compound; symmetry; experiment; functional; remark; volume per atom [Å3/atom]
molybdenum tetraphosphide; C2/c; -; GGA-PBEsol; -; 15.9
Cu3AgO2; R-3m; -; MACE-MPA-0 (machine-learned potential); -; 14.5
YSc4Al2InN8; Pm; -; SevenNet-l3i5 (machine-learned potential); -; 11.5
CsLiS; P6_3/mmc; -; r2SCAN meta-GGA; -; 27.8
gallium antimonide; -; -; MACE-MPA-0 (machine-learned potential); -; 29.8
GaAlAs2; Cm; -; PET-OMAD-S (machine-learned potential); -; 22.8
tetragonal cesium perrhenate; I4_1/amd; -; SevenNet-0 (machine-learned potential); -; 23.1
TeSe5; P1; -; PET-OMAD-S (machine-learned potential); doubtful: it relaxed to a cell whose proportions differ from the given one's by over 8%; 25.2
Li3Au; Fm-3m; volume 15.64 Å³/atom (diffraction); GGA-PBEsol; -; 15.3
MgCd2Hg3O6; Cm; -; GGA-PBEsol; -; 16.0
orthorhombic zinc silicon nitride; -; -; GGA-PBEsol; -; 10.3
InAlSb2; Cm; -; GGA-PBE; -; 26.0
MgNi2AgGe2; Pmn2_1; -; PET-OMat-S (machine-learned potential); -; 15.3
HfZrS2Se2; Cm; -; MACE-MPA-0+D3(BJ) (machine-learned potential); -; 23.0
MnFeNi; Pmmm; -; MEAM (force field); -; 11.8
Zn3CdSe2STe; Pmm2; -; PET-MAD-S 1.6 (machine-learned potential); -; 24.7
SnGe5N8; Pm; -; PET-OMat-S+D3(BJ) (machine-learned potential); -; 13.1
silver(II,III) oxide; P2_1/c; volume 12.84 Å³/atom (diffraction); GGA-PBE; -; 13.9
V3BiSb; R-3m; -; r2SCAN meta-GGA; -; 18.3
Mg4GaBi; R-3m; -; GGA-PBEsol; -; 24.7
NiZnSb; F-43m; -; MACE-MPA-0 (machine-learned potential); -; 17.7
HfSn3S8; P-3m1; -; MACE-MPA-0+D3(BJ) (machine-learned potential); -; 22.3
Cd3HgMgTe5; Cm; -; PET-MAD-S 1.6 (machine-learned potential); -; 35.0
FePdAs2Se2; P21; -; GGA-PBEsol; -; 16.7
AuGa; Pnma; volume 17.14 Å³/atom (diffraction); GGA-PBE; -; 18.4
YHf; C2/m; -; PET-OMat-S (machine-learned potential); -; 26.7
Rb2LiInCl6; Fm-3m; -; GGA-PBEsol; -; 25.7
gamma-aluminum hydride; -; volume 9.52 Å³/atom (293 K, diffraction); PET-OMAD-S (machine-learned potential); -; 9.5
TaNb4VN6; P-6; -; r2SCAN meta-GGA; -; 11.1
zirconia; P4_2/nmc; volume 11.16 Å³/atom (diffraction); GGA-PBE; -; 11.4
Mg4ZnO5; C2/m; -; GGA-PBEsol; -; 9.4
Ga2Al3InP4As2; Cm; -; r2SCAN meta-GGA; -; 22.0